First-principles data

According to PET-OMat-S (machine-learned potential), CoIr2GeSi4 (Pm) (at 12 GPa) has a volume per atom of 13.6 Å³/atom. According to PET-MAD-S 1.6 (machine-learned potential), ZrSi2O6 (C2) (+1.2% uniaxial strain along [010]) has a volume per atom of 15.7 Å³/atom. According to PET-OMAD-S (machine-learned potential), KNaAl2Te4 (I422, #97) (uniaxial [001] strain of +3%) has a volume per atom of 30.2 Å³/atom. At the GFN1-xTB (tight binding) level, r-BN (R3m, #160) shows a volume per atom of 9.2 Å³/atom. Experimentally, BN (F-43m) has a volume of 5.91 Å³/atom (diffraction).